With DFT-PBEsol, we obtain for TiIrSi (space group P-62m) (remark: doubtful) a resistivity at 300 K of 160 μΩ cm. Calculations on intermetallic VWIrPt (space group Pmmm, orthorhombic) (keeping the VWIrNi lattice) with DFT-PBEsol yield a resistivity at 300 K of 7 μΩ cm. Calculations on intermetallic WPt (space group Pmma, orthorhombic) with DFT-PBEsol yield a resistivity at 300 K of 18 μΩ cm. With DFT-PBEsol, we obtain for intermetallic Zn2Al7 (space group P-31m, trigonal) (remark: doubtful) a resistivity at 300 K of 4 μΩ cm. With DFT-PBEsol, we obtain for Mg6CuZn (space group I4/mmm) a resistivity at 300 K of 6 μΩ cm. Calculations on intermetallic BaAgGaSn2 (space group I4mm, tetragonal) with DFT-r2SCAN yield a resistivity at 300 K of 23 μΩ cm. With DFT-PBEsol, we obtain for Ta4CN3 (space group Pmm2) a resistivity at 300 K of 24 μΩ cm. Calculations on intermetallic Ti2MoNi (space group P4/mmm, tetragonal) with DFT-PBEsol yield a resistivity at 300 K of 29 μΩ cm. With DFT-r2SCAN, we obtain for cobalt aluminide (space group P4/mmm, tetragonal) a resistivity at 300 K of 3 μΩ cm. Experiment gives CoAl (Pm-3m) a resistivity of 14 μΩ cm (295 K). With DFT-r2SCAN, we obtain for the strontium calcium indium oxide Sr2CaInO (space group P4/mmm, tetragonal) a resistivity at 300 K of 38 μΩ cm. With DFT-PBEsol, we obtain for ordered Hf1.5Zr0.5Rh (space group P4/mmm, tetragonal) a resistivity at 300 K of 35 μΩ cm. With DFT-PBEsol, we obtain for BaGa4Si3 (space group P4/mmm) a resistivity at 300 K of 14 μΩ cm. With DFT-PBEsol, we obtain for intermetallic YZr2Cu (space group P4mm, tetragonal) a resistivity at 300 K of 97 μΩ cm. With DFT-r2SCAN, we obtain for intermetallic Pt3In (space group P63/mmc, hexagonal) a resistivity at 300 K of 39 μΩ cm. Calculations on ordered CuS0.5Te0.5 (space group P-4m2, tetragonal) (+1.6% equibiaxial strain in (100)) with DFT-r2SCAN yield a resistivity at 300 K of 25 μΩ cm. Calculations on intermetallic TaIr (space group I41/amd, tetragonal) with DFT-PBEsol yield a resistivity at 300 K of 25 μΩ cm. With DFT-PBEsol, we obtain for the cadmium antimonide CdSb2 (space group P-3m1, trigonal) a resistivity at 300 K of 21 μΩ cm. Calculations on the hafnium zirconium titanium nitride Hf2ZrTiN4 (space group P3m1, trigonal) with DFT-r2SCAN yield a resistivity at 300 K of 23 μΩ cm. Calculations on intermetallic HfZn3Ga3 (space group R-3m, rhombohedral) (keeping the VZn3Ga3 lattice) with DFT-PBEsol yield a resistivity at 300 K of 15 μΩ cm. With DFT-PBEsol, we obtain for intermetallic Y2Pt3RhAl2 (space group P3m1, trigonal) a resistivity at 300 K of 20 μΩ cm. With DFT-r2SCAN, we obtain for VWIr2 (space group Cmmm) a resistivity at 300 K of 15 μΩ cm. With DFT-r2SCAN, we obtain for the zirconium ruthenium silicide ZrRu2Si2 (space group I4/mmm, tetragonal) a resistivity at 300 K of 21 μΩ cm. Calculations on intermetallic Ir2In3 (space group P-3m1, trigonal) with DFT-r2SCAN yield a resistivity at 300 K of 18 μΩ cm. With DFT-PBEsol, we obtain for intermetallic ZrNbMoIr (space group F-43m, cubic) a resistivity at 300 K of 17 μΩ cm. Calculations on intermetallic TiIn (space group P21/m, monoclinic) with DFT-PBEsol (remark: doubtful: it relaxed to a cell whose proportions differ from the given one's by over 8%) yield a resistivity at 300 K of 36 μΩ cm. With DFT-PBEsol, we obtain for YRhCuSi2 (space group I-4m2) a resistivity at 300 K of 23 μΩ cm. With DFT-PBEsol, we obtain for intermetallic LuZn (space group Pm-3m, cubic) (keeping the ZrZn lattice) a resistivity at 300 K of 41 μΩ cm. Calculations on intermetallic Y3CuZn2Al3 (space group P-62m, hexagonal) with DFT-PBEsol yield a resistivity at 300 K of 60 μΩ cm. Calculations on intermetallic Zr2Ta2Au (space group I4/mmm, tetragonal) with DFT-r2SCAN yield a resistivity at 300 K of 40 μΩ cm. Calculations on intermetallic Zr2Mo3Al (space group R-3m, rhombohedral) (keeping the Zr2V3Al lattice) with DFT-PBEsol yield a resistivity at 300 K of 16 μΩ cm. With DFT-PBEsol, we obtain for intermetallic Ru5Al (space group P-6m2, hexagonal) a resistivity at 300 K of 12 μΩ cm. Calculations on intermetallic Ta3NbW2Ru2 (space group Pmm2, orthorhombic) with DFT-r2SCAN yield a resistivity at 300 K of 13 μΩ cm.